First-principles data

- L12 TiPt₃ (space group Pm-3m), ε_biax = +2.4% in the (001) plane: MEAM (force field) (remark: without LO-TO splitting) highest zone-center phonon 301 cm-1
- MgZrCSe (space group P3m1): DFT (PBE) lattice constant a 3.955 Å, lattice constant c 6.581 Å, density 3.846 g/cm³, mean distance to the nearest neighbour 2.216 Å
- cesium silver antimony iodide (Cs₂AgSbI₆) (space group P4/mmm), ε_biax = +3.6% in the (100) plane, all other strains zero: DFT (PBEsol) mean in-plane stress, positive in tension 1.205 GPa
- WGe₂SiO₈ (space group Immm): PET-MAD-S 1.6 (machine-learned potential) volume 9.5 Å³/atom
- anduoite (ruthenium diarsenide): hybrid DFT (HSE06) calculated band gap 1.05 eV [expt.: optical gap = 0.8 eV (300 K, direct, approximate)]
- Pb₂SnTiO₆ (space group R3m), -0.8% [0001] uniaxial strain: DFT (PBE) mean transverse strain 0.155 %
- LiPbTiH₆ (space group F-43m), ε_biax = -1% in the (001) plane: PET-OMat-S (machine-learned potential) volume 11.5 Å³/atom
- SbAlO₃ (space group P4mm): DFT (r2SCAN) (remark: doubtful: it includes the strain energy of another functional's geometry) formation energy -2.25 eV/atom
- Hg4SSe2Te (space group P3m1): DFT (PBEsol) (remark: doubtful) shear modulus (Hill average) 10.23 GPa, Young's modulus (Hill average) 28.69 GPa, elastic constant C11 61.15 GPa, elastic constant C12 48.73 GPa, elastic constant C13 35.44 GPa, elastic constant C33 81.19 GPa
- ordered Ga₀.₅Al₀.₅N (space group P3m1): AM05 formation energy -1.10 eV/atom
- ordered Mg₀.₇₅Zn₀.₂₅O (space group C2/m): PET-OMat-S (machine-learned potential) lowest optical phonon at the zone centre (negative if imaginary) 144.7 cm⁻¹
- PtCu4 (space group R-3m), +0.5% biaxial strain in the (0001) plane: DFT (PBEsol) density of states within about 0.2 eV of the Fermi level 0.337 states/eV per atom, energy relative to the unstrained cell 0.652 meV/atom, mean in-plane stress, positive in tension 1.773 GPa
- W₂MoO₉ (space group Cmmm), +1.5% [010] uniaxial strain: DFT (PBE) (remark: doubtful: the gap is so narrow that the bands may be inverted) hole mass (harmonic mean over directions) 1.912 m_e
- ordered GaSe₀.₅S₀.₅, 2D form, +2% equibiaxial in-plane strain: PBE+SOC electron effective mass 0.18 m_e
- zinc-blende aluminum phosphide (space group F-43m): DFT (r2SCAN) hole mass (harmonic mean over directions) 0.366 m_e
- Sn2SiGeO8 (space group Immm): DFT (PBE) bulk modulus 203 GPa
- L10 NiFe (space group P4/mmm), +1% uniaxial strain along [100]: optB88-vdW magnetic moment 1.62 μB/atom [expt.: unstrained Fe0.5Ni0.5 (alloy, Fm-3m): saturation moment per atom = 1.56 μB (single crystal, 300 K, disordered, volume magnetization)]
- Pt₃NiGeSi₃ (space group Pm), 4 GPa: SevenNet-l3i5 (machine-learned potential) volume 14.6 Å³/atom
- InAl3O6 (space group R3): SevenNet-0 (machine-learned potential) (remark: without LO-TO splitting) highest zone-center phonon 681 cm-1
- YTaBr₇Cl (space group P1): r²SCANh calculated band gap 2.32 eV
- E-phase TiNiSi, ε_biax = -2% in the (001) plane: DFT (PBEsol) longest distance from Ni to its first shell of neighbours 2.854 Å, strain normal to the (001) plane 1.433 %
- zinc germanium nitride (ZnGeN₂) (space group R-3m): PET-OMAD-S+D3(BJ) (machine-learned potential) (remark: without LO-TO splitting) highest zone-center phonon 636 cm-1 [expt.: ZnGeN2 (Pna21): highest zone-centre phonon = 785.9 cm⁻¹ (single crystal, polarized micro-Raman)]
- Ti₃Ir₃GeSi₂ (space group P-62m): DFT (PBEsol) density 10.73 g/cm³, mean distance to the nearest neighbour 2.489 Å, lattice constant a 6.270 Å, lattice constant c 3.858 Å, mean distance from the Ir site to its 12 nearest neighbours 2.749 Å
- layered LiTiO₂: DFT (PBEsol) volume 8.9 Å³/atom